r²SCAN predicts that InGa3As4 (P3m1) has a bulk modulus K of 67 GPa.
GW (G₀W₀@PBE) gives PbSn2C3 (P3m1) (-2% uniaxial strain along [0001]) a calculated band gap E_g of 0.4 eV.
HSE06 predicts that rhombohedral AgBiSe2 (R-3m) (+1.6% biaxial strain in the (10-10) plane) has a calculated minimum vertical band gap of 1.357 eV.
Measurements on VO (Fm-3m) at ambient pressure find a volume of 8.74 Å³/atom (diffraction). PBE gives VO (I4/mmm) (at 8 GPa) a volume of 9 Å³ per atom.
PBEsol gives Ga2AlInAs3Sb (Pmm2) (-4.5% biaxial strain in the (010) plane) a longest center-to-vertex distance in the Al coordination polyhedron of 2.445 Å and a lattice strain Δd/d_0 of the (010) planes of 3.896 %.
PBEsol predicts that NiCu2 (Immm) has a density of electronic states g(E) within roughly 0.2 eV on either side of the Fermi level of 0.586 states/eV per atom and a Fermi velocity averaged over the Fermi surface of 4.524 10⁵ m/s.
LDA predicts that Hf2ZrVS8 (P-3m1) has a largest on-site spin moment of 1.068 Bohr magnetons.
MACE-MPA-0 (machine-learned potential) gives FeCoPt (C2/m) (+3% biaxial strain in the (100) plane, other dimensions held) a strain-induced change in total energy of 31.65 meV per atom and a ⟨σ_∥⟩ (tension positive) of 11.84 GPa.